First-principles data

crystal & symmetry & system & theory & remark & result & measured \\
\hline
L12 Ni₃Sn & Pm3̄m & - & r²SCAN & - & density of states within about 0.2 eV of the Fermi energy 0.653 states/eV per atom; Fermi velocity averaged over the Fermi surface 1.531 10⁵ m/s & - \\
B2 InPd & - & - & PBEsol & - & density of states within about 0.2 eV of the Fermi energy 0.351 states/eV per atom; Fermi velocity averaged over the Fermi surface 10.36 10⁵ m/s; isotropically averaged Drude plasma energy 7.790 eV; direction-averaged ρλ 8.887 10⁻¹⁶ Ω m² & - \\
tetragonal PtAlCu₂ & I4̄m2 & - & PBE & - & density of states within about 0.2 eV of the Fermi energy 0.348 states/eV per atom; Fermi velocity averaged over the Fermi surface 7.951 10⁵ m/s & - \\
α-scandium & - & - & PBEsol & doubtful & density of states within about 0.2 eV of the Fermi energy 1.944 states/eV per atom & - \\
TaMo2 & I4/mmm & - & PBE & - & density of states within about 0.2 eV of the Fermi energy 0.437 states/eV per atom; Fermi velocity averaged over the Fermi surface 7.725 10⁵ m/s & - \\
CsCl-type ZrOs & - & - & r²SCAN & - & density of states within about 0.2 eV of the Fermi energy 0.171 states/eV per atom; Fermi velocity averaged over the Fermi surface 9.696 10⁵ m/s; isotropically averaged Drude plasma energy 4.790 eV; direction-averaged ρλ 20.10 10⁻¹⁶ Ω m² & - \\
γ-vanadium dihydride & Fm3̄m & biaxially strained by -1.5% in the (001) plane, cell otherwise fixed & PBE & - & density of states within about 0.2 eV of the Fermi energy 0.465 states/eV per atom; Fermi velocity averaged over the Fermi surface 3.477 10⁵ m/s; isotropically averaged Drude plasma energy 5.112 eV; intraband plasma energy for polarisation parallel to the basal plane 5.062 eV; intraband plasma frequency ωp (E ∥ c) 5.209 eV; direction-averaged ρλ 7.074 10⁻¹⁶ Ω m² & - \\
cubic aluminum & Fm3̄m & (111) biaxial strain, ε = +0.8% & PBE & - & density of states within about 0.2 eV of the Fermi energy 0.391 states/eV per atom; Fermi velocity averaged over the Fermi surface 14.90 10⁵ m/s; isotropically averaged Drude plasma energy 12.48 eV; intraband plasma energy for polarisation parallel to the basal plane 12.53 eV; intraband plasma frequency ωp (E ∥ c) 12.37 eV; direction-averaged ρλ 4.987 10⁻¹⁶ Ω m² & unstrained Al (Fm-3m): plasma energy = 15.2 eV (from fit of measured dielectric function to free-electron model, optical), plasma energy = 12.5 eV (298 K, intraband Drude strength, optical), plasma energy = 14.76 eV (Drude fit to measurements, epsilon infinity taken as 1), product of resistivity and mean free path = 7.6 10⁻¹⁶ Ω m² (single crystal, by Fuchs' model, residual resistivity against thickness) \\